When Sr2MgAl (R3m) is calculated with DFT-PBEsol, the elastic constant C13 is 12.65 GPa, the elastic constant C33 is 10.60 GPa, the elastic constant C44 is 10.11 GPa, the Drude plasma energy (mean over directions) is 2.909 eV, the Drude plasma energy (in the basal plane) is 2.555 eV and the Drude plasma energy (along c) is 3.510 eV.
When orthorhombic Ra₄TeSeF₄ (Cmmm) is calculated with hybrid DFT (HSE06), the mean distance from Se to its 20 nearest neighbours is 4.053 Å.
When rhombohedral Cd₇S₅Se₂ (R3m) is calculated with DFT-PBEsol (remark: without LO-TO splitting), the highest zone-center phonon is 292 cm-1.
We ran DFT-PBEsol on tetragonal AlPd₂Ta (P4/mmm) and found that its lowest optical phonon at the zone centre (negative if imaginary) is 116.9 cm⁻¹.
When rhombohedral SrS (R3m) is calculated with hybrid DFT (HSE06), the theoretical smallest direct gap is 4.096 eV. Measurements on SrS (NaCl structure, Fm-3m) find a smallest direct gap of 4.83 eV (2 K, at X).
We ran PET-OMat-S (machine-learned potential) on anatase-type SnO₂ and found that its volume is 14.2 Å³/atom. Experimentally, SnO2 (P42/mnm) has a volume of 11.97 Å³/atom (diffraction).
When monoclinic Ag₄SiGeSe₆ (Cm) is calculated with r²SCAN+D3(BJ) (remark: doubtful: it includes the strain energy of another functional's geometry), the formation energy is -0.23 eV/atom.
We ran PET-OMat-S (machine-learned potential) on tetragonal Pd₅Rh (P4/mmm) (biaxially strained by -1% in the (100) plane) and found that its energy relative to the unstrained cell is 2.258 meV/atom and its mean in-plane stress, positive in tension is -2.416 GPa.